Co4GdMg (space group F-43m) / PET-OMat-S (machine-learned potential) (remark: not the ground state) / lowest optical phonon frequency at Γ (imaginary shown as negative) 107.1 cm^-1
AlGa2InO6 (space group R3), ε_biax = -2% in the (0001) plane / PBE / energy difference ΔE with respect to the unstrained lattice 11.90 meV per atom / half-trace of the in-plane stress tensor (compression negative) -9.021 GPa
S2W, isolated sheet, +3% in-plane biaxial strain / HSE06 / ionisation energy 6.02 eV
Ga3InSSe3 (space group P3m1) / LDA / conduction-band effective mass 0.11 m0
Si2N2O (space group Cmc21), -2% biaxial strain in the (001) plane / LDA / unit-cell parameter a 8.687 angstrom / lattice parameter b 5.375 angstrom / c 4.851 angstrom / mass density 2.938 g cm⁻³ / ⟨d_NN⟩ 1.652 angstrom / minimum first-shell coordination distance d_min of N 1.710 angstrom [lab value: Si2N2O (Cmc21): a = 8.843, b = 5.473, c = 4.835 Å (diffraction, on the paper's own axes); unstrained Si2N2O (Cmc21): density 2.8 g/cm³ (theoretical (fully dense) density)]
ZrHfO4 (space group P21/m), on the lattice of ZrTiO4 / PBE (remark: doubtful) / direction-averaged hole mass m_h (harmonic mean) 1.622 m0
FK (space group Fm-3m), +2% uniaxial deformation along [001] / revPBE+D3(BJ) / conduction-band effective mass 0.56 m0
In2SeTe (space group R3m) / PBE+D3(BJ) / volume 32.2 Å³ per atom
BaSrZr2O6 (space group Amm2) / PBE (remark: doubtful: it includes the strain energy of another functional's geometry) / enthalpy of formation -3.27 eV atom⁻¹
GeSiTi2 (space group Pmmm) / WC (remark: doubtful: it includes the strain energy of another functional's geometry) / enthalpy of formation -0.54 eV atom⁻¹
PtAl (space group Pm-3m), on the lattice of NiAl / PET-MAD-S 1.6 (machine-learned potential) (remark: without LO-TO splitting) / highest optical phonon frequency at Γ 369 cm^-1
AgCr3O12V4 (space group P1) / r2SCAN / largest on-site spin moment 3.010 μB
Na6NbO16Ta (space group C2) / SevenNet-l3i5 (machine-learned potential) (remark: without LO-TO splitting) / highest optical phonon frequency at Γ 935 cm^-1
In5Sn (space group R32), ε_biax = +2% in the (0001) plane / r2SCAN+rVV10+SOC (remark: doubtful: the k-mesh, or the interpolation on it, may be too coarse) / average DOS within approximately ±0.2 eV of the Fermi level 0.480 states/eV per atom
anatase HfO2 / PBE / transverse sound velocity v_t of the polycrystalline aggregate 2.468 km s⁻¹ / Debye temperature (elastic) 342.8 K [lab value: HfO2 (P21/c): Debye temperature 484 K (polycrystal, from elastic constants, from sonic-resonance elastic moduli)]
ZrTiNb4N6 (space group C2), +1.6% biaxial strain in the (001) plane / rev-vdW-DF2 / theoretical energy band gap 0.00 eV
Ge2PtZr (space group Pmn2_1), biaxially strained by +3.6% in the (010) plane, cell otherwise fixed / PBE+SOC / average DOS within approximately ±0.2 eV of the Fermi level 0.445 states/eV per atom
α-N4Si3, strained +1.8% in shear between [0001] and [1-100] / GFN1-xTB (tight binding) / conduction-band effective mass 0.89 m0 [lab value: N4Si3 (amorphous): electron mass 0.5 m_e (film, approximate value)]
trigonal Se (space group P3_221), ε_biax = +1.2% in the (11-20) plane / PBE+D3(BJ) / volume 24.7 Å³ per atom [lab value: unstrained Se (P3121): volume 26.10 Å³/atom (diffraction)]
Ge13Pb3 (space group P3m1) / PBEsol (remark: doubtful: it includes the strain energy of another functional's geometry) / enthalpy of formation 0.17 eV atom⁻¹
BrIIn2 (space group Cm) / PET-OMAD-S (machine-learned potential) / lowest optical phonon frequency at Γ (imaginary shown as negative) 21.49 cm^-1
Tb2Ni3Sn9 (space group Cmcm) / PBE / unit-cell parameter a 14.05 angstrom / lattice parameter b 7.851 angstrom / c 11.46 angstrom
Ag3Bi2SbSe6 (space group P-3m1) / r2SCAN / volume 24.5 Å³ per atom
C2SiZr (space group P6_3mc) / GW (G0W0@PBEsol) / theoretical direct gap E_g,dir 1.197 eV